Benchmark for Dy2MoO6 (C2/c)

Volume. Calculations give 12.67 Å³/atom with DFT-r2SCAN, 12.71 Å³/atom with DFT-HSE06 and 12.66 Å³/atom with r2SCAN+U. Measurements give 12.88 Å³/atom (diffraction).